Computed values

Formula; Space group; Case; Functional; Remark; Result; expt.
Mg2SiTe4; I-42m; -; DFT-HSE06; -; "calculated smallest direct gap 2.785 eV; G_VRH 10.50 GPa; E_Hill 27.50 GPa; C11 37.25 GPa; C12 13.91 GPa; C13 21.37 GPa"; -
In6PAs5; C222; +1% biaxial strain in the (100) plane; DFT-HSE06; -; calculated smallest direct gap 0.400 eV; -
B6As5Sb; Pm; -2% biaxial strain in the (100) plane; DFT-PBEsol; -; calculated smallest direct gap 0.946 eV; -
Cs2PtIClBr2; Pm; -; RS-DDH; -; calculated smallest direct gap 4.414 eV; -
Sn2Pt3S5Se5; P3m1; -; HSE06+D3; -; calculated smallest direct gap 1.647 eV; -
ZrRuCoGa; F-43m; -; HISS; doubtful; calculated smallest direct gap 0.597 eV; -
ordered SnSe0.5Te0.5; Cm; -; B3LYP; -; "calculated smallest direct gap 1.534 eV; median ħω of optical transitions 3.324 eV"; -
hexagonal-diamond germanium; P63/mmc; +1.5% shear strain between [0001] and [1-100]; r2SCANh; -; calculated smallest direct gap 0.507 eV; -
LuInCl2Br4; C2; on the lattice of YLuCl2Br4; DFT-r2SCAN; -; calculated smallest direct gap 3.309 eV; -
TeBiCl; P3m1; -; HSE06+D3; -; "calculated smallest direct gap 1.996 eV; G_VRH 10.51 GPa; E_Hill 26.26 GPa; C11 54.74 GPa; C12 14.07 GPa; C13 7.83 GPa"; TeBiCl (P63mc): band gap 0.77 eV (an absorption edge that doping may raise slightly, at 5 K, by infrared transmission, on thin flakes)
ordered AlSe0.75S0.25; P3m1; -; GW (G0W0@PBE); -; calculated smallest direct gap 3.332 eV; -
CI3F3Sn; C2/m; -; HSEsol; -; calculated smallest direct gap 2.769 eV; -
CuCN (cuprous cyanide); P6mm; -; DFT-r2SCAN; -; calculated smallest direct gap 2.341 eV; -
HfTi2SiO8; Pmmn; -; AM05; -; calculated smallest direct gap 1.663 eV; -
β-cristobalite silicon dioxide; I-42d; -2.4% biaxial strain in the (100) plane; DFT-HSE06; -; "calculated smallest direct gap 7.820 eV; total energy per atom referenced to zero strain 6.459 meV/atom; average in-plane stress (tensile positive) -2.576 GPa"; unstrained SiO2 (P42/mnm): optical gap 8.75 eV (single crystal, 290 K, optical absorption threshold)
C13H16Ru; P-1; at 8 GPa; r2SCAN0; -; calculated smallest direct gap 5.199 eV; -